First-principles data

C13H10N4O5 in C2, -1.5% biaxial strain in the (010) plane
functional: PET-MAD-S 1.6+D3(BJ) (machine-learned potential)
volume per atom: 9.5 Å^3/atom
experiment: unstrained C13H10N4O5 (C2): volume = 9.89 Å³/atom (120 K, diffraction)

CrRuFe2 in P4/mmm, +0.8% uniaxial strain along [110]
functional: GGA-PBEsol
remark: doubtful
volume per atom: 11.4 Å^3/atom

Sc3InN4 in C2/c, -1.5% biaxial strain in the (001) plane
functional: GGA-PBEsol
volume per atom: 11.3 Å^3/atom

VWS3Se in P3m1
functional: rVV10
volume per atom: 18.9 Å^3/atom

Ba5Sb2OSe in P4/mmm
functional: r²SCAN
volume per atom: 37.3 Å^3/atom

CaLa2TiO6 in R-3
functional: MACE-MPA-0 (machine-learned potential)
volume per atom: 13.9 Å^3/atom

Cs4CdZnSn2 in C2/m
functional: SG4
volume per atom: 43.2 Å^3/atom

Fr2PdF6 in Fm-3m
functional: r²SCAN
volume per atom: 21.5 Å^3/atom

Ta3NbW2C3 in P3m1
functional: HSE
volume per atom: 13.3 Å^3/atom

Xe in Fm-3m, started as R-3m
functional: PBEsol+D3
volume per atom: 53.5 Å^3/atom

Au2Pb in Fm-3m
functional: AM05
volume per atom: 23.9 Å^3/atom
experiment: Au2Pb (Fd-3m): volume = 20.75 Å³/atom (diffraction)

IrAsF6 in R-3
functional: BLYP
volume per atom: 14.9 Å^3/atom

K5AgO2Se in P4/mmm
functional: r2SCAN+rVV10
volume per atom: 27.8 Å^3/atom

CTe2 in P4_2/mnm
functional: r2SCAN+D3(BJ)
volume per atom: 36.5 Å^3/atom

CoGe2 in Cmce, +2% uniaxial strain along [100]
functional: GGA-PBEsol
volume per atom: 14.2 Å^3/atom

LiI in P63/mmc
functional: vdW-DF2
volume per atom: 29.0 Å^3/atom
experiment: LiI (Fm-3m): volume = 27.00 Å³/atom (diffraction)

K2CdSiSe4 in I-42m
functional: GGA-PBEsol
volume per atom: 31.6 Å^3/atom

Ru2GeSi in P21
functional: r2SCAN+rVV10
volume per atom: 13.6 Å^3/atom

Sb4Ta2O11 in P-1
functional: r²SCAN
volume per atom: 14.7 Å^3/atom

CsCaI3 in Cmcm
functional: r²SCAN
volume per atom: 44.9 Å^3/atom

Ti2W5 in C2/m, +0.8% uniaxial strain along [010]
functional: r²SCAN
volume per atom: 16.0 Å^3/atom

Lu2SSe2 in Immm, -1% uniaxial strain along [001]
functional: GGA-PBEsol
volume per atom: 24.9 Å^3/atom

Pt4AuNi5 in P4/mmm
functional: PET-OMat-S (machine-learned potential)
volume per atom: 13.5 Å^3/atom

Pd3Pt3Ge8 in Pm, Pm order with 50% unlike pairs
functional: r²SCAN
volume per atom: 17.5 Å^3/atom